DFT results

[r²SCAN] orthorhombic TaWMo2P4 (Pmm2), -1.6% (001) biaxial strain: mean atomic volume = 14.5 Å³/atom
[PBE] orthorhombic CrMn4GeC (Cmc21): mean atomic volume = 11.2 Å³/atom
[PBEsol] rhombohedral MgCdZn4S6 (R3m): mean atomic volume = 21.1 Å³/atom
[r2SCAN+D4] tetragonal AgTlSe2 (I-4m2): mean atomic volume = 24.7 Å³/atom; vs measured: AgTlSe2 (P-31m): volume = 28.01 Å³/atom (diffraction)